Computed values

rVV10 predicts that C14H14Cl2ZnN2O (P-1) has a volume of 11 A^3/atom. Measurements on it find a volume of 11.29 Å³/atom (293 K, diffraction).
r2SCAN gives the mercury tin zinc telluride HgSnZn2Te4 (C2/m) an enthalpy of formation of -0.2 eV per atom.
HSE06 predicts that TiZnPb2 intermetallic (P4/mmm) has a calculated E_g of 0.0 eV.
LDA (VWN) predicts that SbOBr (antimony oxybromide) (P4/nmm) (+4.5% equibiaxial strain in (001)) has a m_e* of 0.33 m₀.
LDA predicts that the cobalt palladium silicide Co3Pd2Si5 (P4/mmm) (remark: doubtful: it includes the strain energy of another functional's geometry) has an enthalpy of formation of -0.5 eV per atom.
PBEsol gives the zirconium nickel zinc silicide ZrNiZnSi2 (I-4m2) an enthalpy of formation of -0.6 eV per atom.
PBEsol predicts that Ba2AlNbO6 (barium aluminum niobate) (Fm-3m) has a volume of 12 A^3/atom.
DD-r2SCANH predicts that the thallium gallium fluoride TlGaF6 (R-3) (lattice fixed to that of InGaF6) has a calculated min. direct gap of 7.367 eV.